{"formula": "Ni2SiO4 (dinickel orthosilicate)", "sg": "Fd-3m, no. 227", "xc": "DFT-LDA", "average volume per atom [Å³/atom]": 9, "lab value": "volume = 9.30 Å³/atom (296 K, diffraction)"}
{"formula": "Sc2Hf2Cu3Ag", "sg": "I4mm, no. 107", "xc": "GGA-PBEsol", "average volume per atom [Å³/atom]": 17}
{"formula": "Ta2W2CN3", "sg": "P3m1, no. 156", "xc": "GGA-PBEsol", "average volume per atom [Å³/atom]": 10}
{"formula": "Zn4SeS3", "sg": "P-43m, no. 215", "xc": "PBE+D3", "average volume per atom [Å³/atom]": 20}
{"formula": "Cs2PtH3F3", "sg": "Fmm2, no. 42", "xc": "r2SCAN meta-GGA", "average volume per atom [Å³/atom]": 19}
{"formula": "Y3SbAs2", "sg": "Immm, no. 71", "xc": "GGA-PBE", "average volume per atom [Å³/atom]": 26}
{"formula": "ScAlO3 (scandium orthoaluminate)", "sg": "R3c, no. 161", "xc": "DFT-LDA", "average volume per atom [Å³/atom]": 9, "lab value": "ScAlO3 (Pnma): volume = 9.30 Å³/atom (293 K, diffraction)"}
{"formula": "PdNiGe2", "sg": "P2_1/m, no. 11", "xc": "GGA-PBE", "average volume per atom [Å³/atom]": 15}
{"formula": "TeSe2", "sg": "C2", "xc": "GGA-PBE", "average volume per atom [Å³/atom]": 29}
{"formula": "BN", "sg": "P-6m2", "xc": "DFT-LDA", "average volume per atom [Å³/atom]": 9, "lab value": "BN (F-43m): volume = 5.91 Å³/atom (diffraction)"}
{"formula": "TaNbRu2", "sg": "P4/mmm, no. 123", "xc": "GGA-PBEsol", "average volume per atom [Å³/atom]": 16}
{"formula": "orthorhombic stannous sulfide", "sg": "Pnma, no. 62", "xc": "DFT-LDA", "average volume per atom [Å³/atom]": 23, "lab value": "volume = 24.19 Å³/atom (diffraction)"}
{"formula": "NaCu4S4", "sg": "P-3m1", "xc": "MACE-MPA-0 (machine-learned potential)", "average volume per atom [Å³/atom]": 17}
{"formula": "Mg3PAs", "sg": "Cmme, no. 67", "xc": "GGA-PBE", "average volume per atom [Å³/atom]": 23}
{"formula": "GeSiO4", "sg": "C222_1, no. 20", "xc": "GGA-PBEsol", "average volume per atom [Å³/atom]": 15}
{"formula": "MgCdTeSe", "sg": "I2_12_12_1, no. 24", "xc": "GGA-PBEsol", "average volume per atom [Å³/atom]": 30}
{"formula": "Ba4TeSe3", "sg": "Pm-3m, no. 221", "xc": "MACE-MPA-0+D3(BJ) (machine-learned potential)", "average volume per atom [Å³/atom]": 38}
{"formula": "W3MoS2O6", "sg": "Cm, no. 8", "xc": "PBE+D3(BJ)", "average volume per atom [Å³/atom]": 13}
{"formula": "Sr2SnBiP2", "sg": "P4mm, no. 99", "xc": "revPBE", "average volume per atom [Å³/atom]": 31}
{"formula": "RbCdBr3 (rubidium cadmium tribromide)", "sg": "Pm-3m, no. 221", "xc": "GGA-PBEsol", "average volume per atom [Å³/atom]": 33}
{"formula": "antifluorite dipotassium selenide", "sg": "Fm-3m, no. 225", "xc": "r2SCAN meta-GGA", "average volume per atom [Å³/atom]": 38, "lab value": "volume = 37.69 Å³/atom (diffraction)"}
{"formula": "PtPd2Ni3Si3", "sg": "Amm2", "xc": "GGA-PBEsol", "average volume per atom [Å³/atom]": 12}
{"formula": "InGaS2", "sg": "Pmn2_1, no. 31", "xc": "GGA-PBEsol", "average volume per atom [Å³/atom]": 21}
{"formula": "Cu2ZnZrS4", "sg": "I-42m, no. 121", "xc": "GGA-PBE", "average volume per atom [Å³/atom]": 20}